| formula | space group | system | functional | remark | result | experiment |
|---|---|---|---|---|---|---|
| lithium cyanamide | I4/mmm, tetragonal | +3% biaxial strain in the (001) plane, other dimensions held | r2SCAN meta-GGA | - | hole mass (harmonic mean over directions) 1.185 m_e; energy relative to the unstrained cell 5.139 meV/atom; mean in-plane stress, positive in tension 2.565 GPa | - |
| fcc iridium | - | - | SCAN | - | density of states within about 0.4 eV of the Fermi level 0.797 states/eV per atom | - |
| intermetallic TiAlRu2 | P4/mmm, tetragonal | - | LDA (VWN) | - | density of states within about 0.2 eV of the Fermi level 0.633 states/eV per atom; mean Fermi velocity 3.832 10⁵ m/s | - |
| B2 RuTi | - | - | PET-OMAD-S (machine-learned potential) | - | volume 14.1 Å³/atom | volume 14.47 Å³/atom (diffraction) |
| niobium titanium nitride NbTiN2 | P4/nmm, tetragonal | - | r2SCAN meta-GGA | doubtful: it includes the strain energy of another functional's geometry | energy of formation -1.46 eV/atom | - |
| boron phosphide | P-6m2, hexagonal | - | GFN1-xTB (tight binding) | doubtful: it relaxed to a cell whose proportions differ from the given one's by over 8% | density of states within about 0.2 eV of the Fermi level 0.421 states/eV per atom; mean Fermi velocity 10.13 10⁵ m/s; energy relative to the zinc blende structure 1162 meV/atom | - |
| BNO4 | I-4, tetragonal | - | PET-OMAD-S (machine-learned potential) | without LO-TO splitting | top optical phonon 973 cm-1 | - |
| TiVGe2 | P4/mmm | - | r2SCAN meta-GGA | - | phonon-limited resistivity at 300 K 91.2 μΩ cm | - |
| diyttrium carbide | R-3m, rhombohedral | +4.5% biaxial strain in the (0001) plane | DFT-LDA | - | density of states within about 0.2 eV of the Fermi level 1.116 states/eV per atom; mean Fermi velocity 1.901 10⁵ m/s; energy relative to the unstrained cell 51.09 meV/atom; mean in-plane stress, positive in tension 7.610 GPa | - |
| IrSn2 | Fm-3m | - | r2SCAN meta-GGA | - | electron-phonon coupling constant λ 0.479; electrons' mean free path at 300 K 8.862 nm | - |
| zirconium difluoride | I4/mmm, tetragonal | - | DFT (PBEsol) | - | volume 12.4 Å³/atom | - |
| intermetallic TiAg2In | Fm-3m, cubic | - | DFT-LDA | - | volume 16.9 Å³/atom | - |